We ran HSE06@PBE on the (11-20) face of magnesium cadmium zinc sulfide MgCd2ZnS4 (P3m1) (10.0 Å film) and found that its theoretical smallest direct gap is 3.122 eV. When a freestanding sheet of Sb2Te3 (antimony telluride) (R-3m) (3 layers) is calculated with LDA (VWN), the theoretical smallest direct gap is 0.256 eV. We ran HSE06@PBE on the (11-20) surface of layered hexagonal AlN (P63/mmc) (13.2 Å film) and found that its theoretical smallest direct gap is 3.209 eV. In the lab, AlN (F-43m) shows a smallest direct gap of 5.93 eV (film, spectroscopic ellipsometry). When the (010) face of Ta2O5 (tantalum pentoxide) (Pmmn) (19.5 Å film) is calculated with LDA, the theoretical smallest direct gap is 1.832 eV. In experiments on bulk Ta2O5 (Amm2), the band gap is 4.0 eV (powder, diffuse reflectance). We ran HSE03 on a freestanding sheet of indium gallium selenide InGaSe2 (P-3m1) (2 layers) and found that its theoretical smallest direct gap is 1.822 eV. When ilmenite cadmium metastannate (R-3) is calculated with PBE0@PBE, the theoretical smallest direct gap is 3.467 eV. Experiment gives it a band gap of 3.07 eV (ilmenite). When the (110) surface of anatase TiO2 (I41/amd) (4.0 Å film) is calculated with PBE, the theoretical smallest direct gap is 1.897 eV. As measured, bulk TiO2 (anatase, I41/amd) has a smallest direct gap of 3.5 eV. We ran rSCAN on a thin (010)-oriented layer of indium gallium nitride InGaN2 (about 12 Å thick (on the ordered crystal's own axes)) and found that its theoretical smallest direct gap is 0.840 eV. When GeSi5 (P3m1) is calculated with HSE06@PBE, the theoretical smallest direct gap is 2.012 eV. We ran HSE06@PBE on phenacite-type germanium nitride(0001) surface (6.2 Å film) and found that its theoretical smallest direct gap is 2.191 eV. We ran HSE06@PBE on CsLiTeO4 (I-4) and found that its theoretical smallest direct gap is 4.656 eV. We ran HSE06 on the scandium aluminum nitride Sc3AlN4 (R-3m) and found that its theoretical smallest direct gap is 2.663 eV. When Pb2SSe (P3m1) is calculated with HSE06@PBE, the theoretical smallest direct gap is 1.535 eV. As measured, PbS0.5Se0.5 (alloy, Fm-3m) has a band gap of 0.33 eV (300 K). When orthorhombic strontium zirconate(100) surface (Pnma) (11.6 Å film) is calculated with PW91, the theoretical smallest direct gap is 3.583 eV. When the (100) surface of GaAlN2 (Pmn21) (6.3 Å film) is calculated with HSE06@PBE, the theoretical smallest direct gap is 3.441 eV. We ran r2SCAN on Mg2SSe(11-20) surface (R3m) (6.2 Å film) and found that its theoretical smallest direct gap is 3.309 eV. We ran HSE06@PBE on the (010) face of lithium palladium oxide Li2PdO2 (Immm) (7.6 Å film) and found that its theoretical smallest direct gap is 3.298 eV. When the (10-10) surface of wurtzite GaN (P63mc) (8.3 Å film) is calculated with PBE0@PBE, the theoretical smallest direct gap is 3.549 eV. Measurements on bulk GaN (2H, P63mc) find a band gap of 3.44 eV (direct). We ran HSE06@PBE on a freestanding sheet of monoclinic indium monoselenide (1 layer) and found that its theoretical smallest direct gap is 2.675 eV. In the lab, bulk InSe (hexagonal layered) shows a smallest direct gap of 1.4 eV. When a freestanding sheet of zirconium tin platinum sulfide Zr2SnPtS8 (C2/m) (1 layer) is calculated with HSE06, the theoretical smallest direct gap is 1.752 eV. When ScAgS2 (R3m) is calculated with PBEsol, the theoretical smallest direct gap is 1.807 eV. When a sheet of PbSiN2 (P3m1) (1 layer) is calculated with HSE06@PBE, the theoretical smallest direct gap is 2.563 eV. When ZnO (zinc oxide) (P4_2/mnm) is calculated with WC, the theoretical smallest direct gap is 0.739 eV. When ZnO (P63mc) is measured, the band gap is 3.2 eV (300 K). When Al2NP (R3m) is calculated with HSE06, the theoretical smallest direct gap is 0.213 eV. When the (10-11) face of Rb2O (rubidium oxide) (R-3m) (14.6 Å film) is calculated with HSE06@PBE (remark: doubtful: the step to a band edge, which was taken from another method's bands, may not hold here), the theoretical smallest direct gap is 1.607 eV. When rocksalt barium sulfide(110) surface (11.2 Å film) is calculated with HSE06, the theoretical smallest direct gap is 2.501 eV. Measurements on bulk BaS (NaCl type, Fm-3m) find a smallest direct gap of 3.94 eV (single crystal, 2 K, direct gap at X point). We ran PBEsol on A-type scandium oxide(0001) surface (11.1 Å film) and found that its theoretical smallest direct gap is 4.012 eV. In the lab, bulk Sc2O3 (Ia-3) shows a band gap of 6.0 eV (approximate). We ran PBE on the cadmium zinc sulfide CdZnS2 (P6_3mc) and found that its theoretical smallest direct gap is 1.277 eV. When the (010) surface of GaAl2P3 (Cc) (11.7 Å film) is calculated with HSE06@PBE, the theoretical smallest direct gap is 2.392 eV. When SnGe2SeTe2(010) surface (Cm) (8.3 Å film) is calculated with HSE06@PBE (remark: doubtful), the theoretical smallest direct gap is 1.136 eV. We ran r2SCAN+D3(BJ) on a sheet of BiInSe3 (C2/m) (2 layers) and found that its theoretical smallest direct gap is 0.738 eV. When a thin (001)-oriented layer of barium lanthanum hafnium oxide BaLa2HfO6 (about 9 Å thick (on the ordered crystal's own axes), with Bi for the outermost La) is calculated with HSE06@PBE, the theoretical smallest direct gap is 4.333 eV.